Calculated properties

ordered Mg₀.₅Zn₀.₅SnO₂ in P4/nmm, No. 129; MACE-MPA-0+D3(BJ) (machine-learned potential); volume 14.7 Å³/atom
ordered W₀.₂₅Mo₀.₇₅Te₂ in P6̄m2, No. 187, -1% [112̄0] uniaxial strain; rVV10; volume 26.4 Å³/atom
NaCuHfSe₃ in Pnma, No. 62, +1.2% [001] uniaxial strain; PBEsol; volume 21.7 Å³/atom; vs lab value: unstrained NaCuHfSe3 (Pnma): volume = 22.00 Å³/atom (diffraction)
RbW₂O₆ in Fm3̄m, No. 225, (001) biaxial strain, ε = -3%; PBEsol; volume 12.3 Å³/atom